First-principles data

* monoclinic GaNBr in C2/m: rVV10 E_f -0.53 eV atom⁻¹
* tetragonal Pd5PtAs in P4/mmm, biaxially strained by +0.75% in the (001) plane: TM V/N 15.5 Å³ per atom
* orthorhombic PbTi4N2 in Cmcm: PET-OMAD-S (machine-learned potential) softest optical mode frequency at q = 0 (negative if unstable) 76.72 cm-1
* trigonal Al10WNb in P312: AM05 electronic density of states near the Fermi level (within about 0.4 eV) 0.399 states/eV per atom
* monoclinic Ta3ZrC4 in C2/m: MACE-MPA-0 (machine-learned potential) E_f -0.74 eV atom⁻¹
* tetragonal CuNiLaSi2 in P4/nmm: MS-PBEl calculated Eg 0.00 eV
* tetragonal Cu2Y2Cd in P4/mbm: HSE06 (remark: doubtful: it includes the strain energy of another functional's geometry) E_f -0.32 eV atom⁻¹
* monoclinic Sn4SrBa in P2/m: HSE06 calculated Eg 0.00 eV
* InTeCl in C2/m: GW (G0W0@HSE06) (remark: doubtful: the cells may differ in a second way, such as a distortion that only some of them made, so their differences needn't come from the stated change) calculated Eg (direct) 2.821 eV
* rhombohedral Ru5Ta2 in R-3m: PET-OMAD-S (machine-learned potential) softest optical mode frequency at q = 0 (negative if unstable) 29.05 cm-1
* LaLiF4 in P4/mmm: GGA-PBEsol (remark: without LO-TO splitting) highest-frequency Γ mode without LO–TO splitting 393 cm-1
* cubic MoF6 in Im-3m, P = 6 GPa: rev-vdW-DF2 softest optical mode frequency at q = 0 (negative if unstable) -129.2 cm-1
* rhombohedral MoV4 in R-3m: r²SCAN electronic density of states near the Fermi level (within about 0.2 eV) 1.354 states/eV per atom
* cubic Cu6Ti2B in Fm-3m: BEEF-vdW E_f 0.16 eV atom⁻¹
* tetragonal Fe2TiScC in P4/mmm: HSE06 (remark: doubtful: a missing or small moment may come from starting with too little spin, or none) electronic density of states near the Fermi level (within about 0.2 eV) 0.623 states/eV per atom
* tetragonal AlHfMg2 in P4/mmm: HSE06 bulk modulus B0 76 GPa
* La2Au4Zn2AlGa in C222: r2SCAN+SOC (remark: doubtful: the k-mesh, or the interpolation on it, may be too coarse) electronic density of states near the Fermi level (within about 0.2 eV) 0.591 states/eV per atom
* tetragonal SnCdPb2S4 in P4mm: PBE0 calculated Eg (direct) 1.062 eV
* Ge2SeTe, sheet, -0.75% biaxial strain in its plane: GGA-PBEsol (remark: doubtful) VBM depth below vacuum 4.07 eV
* rhombohedral PrRbSe2 in R-3m: mBEEF net magnetization 0.50 μB per atom
* VCl3, two-dimensional crystal: HSEsol net magnetization 0.50 μB per atom
* cubic PbNi3 in Pm-3m, constrained to the Pd3Pb lattice: HSEsol largest on-site spin moment 0.766 μB
* monoclinic VNbLu2O8 in C2: HSE06 calculated Eg 4.20 eV
* rhombohedral Sc2O3 in R-3c: rigid-ion Morse (force field) V/N 11.7 Å³ per atom; vs experiment: Sc2O3 (Ia-3): volume 11.96 Å³/atom (diffraction)